1. Nb2Pt3RuSi4 [No. 115], at 15 GPa: PBEsol reflectance at 589 nm 53.13 %, refractive index at 589 nm 3.964, extinction coefficient at 589 nm 3.031, refractive index at 193 nm 1.974, extinction coefficient at 193 nm 2.165
2. Cu3Mg [No. 221]: HSE03 calculated band gap 0.0 eV
3. CsCl-type CoSi, ferromagnetic (110) sheets with alternating magnetization: HSE06 density of states within about 0.4 eV of the Fermi level 0.254 states/eV per atom, largest spin moment on one atom 0.322 μB
4. BaBr6Si [No. 225]: HSE06 (remark: doubtful) hole mass (harmonic mean over directions) 2.000 m_e
5. zinc-blende SiGe [F-43m], -2.4% uniaxial strain along [001]: TASK calculated band gap 0.7 eV [measured: Si0.5Ge0.5 (alloy, amorphous): optical gap 1.45 eV (film, hydrogenated a-Si,Ge:H, about 50 at.% Ge, glow discharge, Tauc plot)]
6. ordered TaTe1.75S0.25 [No. 6]: LDA calculated band gap 0.0 eV
7. rock-salt InN [Fm-3m], -1.6% biaxial strain in the (001) plane: PBEsol volume 12 Å³/atom [measured: unstrained InN (P63mc): volume 15.39 Å³/atom (diffraction)]
8. PbGeSi4N8 [I-4], +1.5% shear strain between [100] and [001]: PBEsol electron effective mass 0.40 m_e
9. AuCs2CuTe2 [No. 12]: mBEEF volume 45 Å³/atom
10. MgO5Si2 [No. 63]: SG4 calculated band gap 4.3 eV
11. AgPtRu6 [No. 10], same cell size and shape as CoAgRu6: r2SCAN bulk modulus 316 GPa
12. FeIrSc2 [No. 123]: PBEsol (remark: without LO-TO splitting) highest zone-center phonon 293 cm-1
13. Cu2Hg2S3Te [No. 8]: r2SCAN mean distance from the Cu site to its 4 nearest neighbours 2.380 Å
14. Ge3Hf2Pd2Si [No. 38]: PBEsol formation energy -0.5 eV/atom
15. FeIrLaSn2 [No. 119]: r2SCAN (remark: not the ground state) formation energy -0.4 eV/atom
16. Fe13Ni [Amm2], +0.75% biaxial strain in the (100) plane: r2SCAN (remark: doubtful: it relaxed to a cell whose proportions differ from the given one's by over 8%) volume 12 Å³/atom
17. CaO3Pd [No. 186]: r2SCAN hole mass (harmonic mean over directions) 2.061 m_e
18. Hf4Al3 [P6/mmm], +4.5% biaxial strain in the (0001) plane, other dimensions held: PBEsol density of states within about 0.2 eV of the Fermi level 0.427 states/eV per atom, energy relative to the unstrained cell 66.23 meV/atom, mean in-plane stress, positive in tension 11.46 GPa
19. ordered In0.6Al0.4P [No. 160], ε_biax = -2% in the (11-20) plane: GFN1-xTB (tight binding) volume 24 Å³/atom
20. beta-Mn2O7V2 [No. 12], ε_biax = -0.8% in the (001) plane: MN15 calculated band gap 4.5 eV [measured: unstrained Mn2O7V2 (beta, monoclinic thortveitite-like, C2/m): band gap 1.75 eV (powder, UV-vis diffuse reflectance)]
21. As2Ga7PSb4 [No. 160]: PET-OMAD-S (machine-learned potential) (remark: without LO-TO splitting) highest zone-center phonon 338 cm-1
22. C6H6N2OS2 [No. 4], at 0.5 GPa: DD-PBE0 calculated smallest direct gap 3.722 eV
23. Al5Cr2V2 [No. 71]: r2SCAN (remark: doubtful) magnetic moment 0.2 μB/atom
24. K2In2S3Te [C2]: PET-OMat-S (machine-learned potential) (remark: without LO-TO splitting) highest zone-center phonon 317 cm-1
25. AgBeNaSe4Si [No. 5]: HSE06 volume 23 Å³/atom
26. ordered AgCl0.5I0.5 [No. 156]: GFN1-xTB (tight binding) electron effective mass 0.69 m_e
27. PSF3 [Pmn21], at 8 GPa: rev-vdW-DF2 electron effective mass 0.65 m_e
28. Sc5Ag4Al [P4/mmm], -0.75% biaxial strain in the (100) plane: r2SCAN lattice constant c 16.95 Å, density 5.745 g/cm³, mean distance to the nearest neighbour 2.936 Å, shortest distance from Al to its first shell of neighbours 2.949 Å, longest distance from Al to its first shell of neighbours 2.949 Å, strain normal to the (100) plane 1.031 %
29. A15 SnTa3, at 8 GPa: r2SCAN density of states within about 0.2 eV of the Fermi level 1.053 states/eV per atom
30. V3W3RhGa [R3]: PET-OMat-S (machine-learned potential) lowest optical phonon at the zone centre (negative if imaginary) 106.3 cm⁻¹
31. Ca4O8SiTi [No. 65]: vdW-DF2 (remark: doubtful) hole mass (harmonic mean over directions) 1.370 m_e
32. As3Ba5 [No. 193], ε_biax = +4.5% in the (0001) plane: PBEsol volume 38 Å³/atom